Calculations on Rb₂MnBr₄ (Fmmm) with BLYP yield a magnetization M of 0.00 μ_B/atom.

With GGA-PBEsol, we obtain for CdLa₅S₈ (I4̄) (remark: without LO-TO splitting) a highest Γ-point phonon frequency of 275 cm⁻¹.

Calculations on GaAs5 (Cc) (at 6 GPa) with optB88-vdW yield a volume of 20.9 Å³/atom.

Calculations on CrV₂CN₂ (Fmmm) (-0.5% biaxial strain in the (001) plane) with BEEF-vdW yield a magnetization M of 0.00 μ_B/atom.

Calculations on BaSr3O8 (Fmmm) (-3% uniaxial strain along [001]) with mBJ yield a calculated band-gap energy of 4.57 eV.

Calculations on SnB₂TiO₆ (R3̄) with MACE-MPA-0 (machine-learned potential) yield a Hill shear modulus of 44.39 GPa, an aggregate Young's modulus Y (VRH) of 117.8 GPa, an elastic tensor component C11 of 254.1 GPa, an elastic tensor component C12 of 90.73 GPa, an elastic tensor component C13 of 78.00 GPa and an elastic tensor component C33 of 112.8 GPa.

With rev-vdW-DF2, we obtain for C28H14Cl2N4 (P-1) (+0.75% biaxial strain in the (001) plane) a volume of 10.9 Å³/atom. In the lab, unstrained C28H14Cl2N4 (P-1) shows a volume of 11.19 Å³/atom (274 K, diffraction).

With rSCAN, we obtain for rock-salt PbTe (Fm-3m) (+2.4% shear strain between [110] and [001]) a strain energy E_s of 0.977 meV atom⁻¹ and a shear stress τ of 0.375 GPa.